ZrSi4C5 (space group No. 160), at the lattice parameters of GeSi4C5; GGA-PBE (remark: doubtful); average ε∞: 11.36
MoWS4 (space group No. 187), +2.4% biaxial strain parallel to (0001); PBE+D3(BJ) (remark: doubtful); average ε∞: 12.55; static refractive index n(0) averaged over directions: 3.543
TeSe5 (space group No. 1), uniaxial [001] strain of -3%; GGA-PBEsol (remark: doubtful); average ε∞: 29.63; static refractive index n(0) averaged over directions: 5.443
γ-GaSe, -2% biaxial strain parallel to (0001); PBE+D3(BJ) (remark: doubtful); average ε∞: 7.902; static refractive index n(0) averaged over directions: 2.811 [experiment: unstrained GaSe (phase not stated): electronic permittivity = 6.55, refractive index = 2.75 (single crystal, at 1547 nm)]
ZnBeO2 (space group No. 156), -1.5% biaxial strain parallel to (0001); GGA-PBEsol; average ε∞: 3.957; static refractive index n(0) averaged over directions: 1.989; birefringence Δn (ne − no): 0.070
AlY2ScN4 (space group No. 111); GGA-PBE (remark: doubtful); average ε∞: 6.583; static refractive index n(0) averaged over directions: 2.566
AlN (space group No. 225); GGA-PBE; average ε∞: 5.182 [experiment: AlN (P63mc): electronic permittivity = 4.6]
BN (space group No. 216); r2SCAN+D3(BJ)-ATM; average ε∞: 4.450; static refractive index n(0) averaged over directions: 2.109; birefringence Δn (ne − no): 0.000 [experiment: electronic permittivity = 4.5 (zincblende), refractive index = 2.117 (zincblende, visible range); BN (hexagonal layered (hBN), P63/mmc): size of the birefringence = 0.9 (single crystal, at 250 nm, optically negative, imaging spectroscopic ellipsometry)]
B3NP2 (space group No. 44), +3% biaxial (100) strain at constant perpendicular cell length; GGA-PBEsol (remark: doubtful); average ε∞: 8.673; static refractive index n(0) averaged over directions: 2.945
AgI (space group F-43m), +1.5% biaxial strain in the (001) plane; PBE+D4; average ε∞: 5.069; static refractive index n(0) averaged over directions: 2.252 [experiment: unstrained AgI (sphalerite, F-43m): refractive index = 2.22 (at 589 nm); unstrained AgI (zincblende, F-43m): electronic permittivity = 4.9]
AlInN2 (space group No. 156); RPBE (remark: doubtful); average ε∞: 7.052; static refractive index n(0) averaged over directions: 2.656
B1 BaSe; r²SCAN; average ε∞: 4.752; static refractive index n(0) averaged over directions: 2.180; birefringence Δn (ne − no): 0.000 [experiment: electronic permittivity = 4.9 (rock-salt), refractive index = 2.23 (at 675 nm)]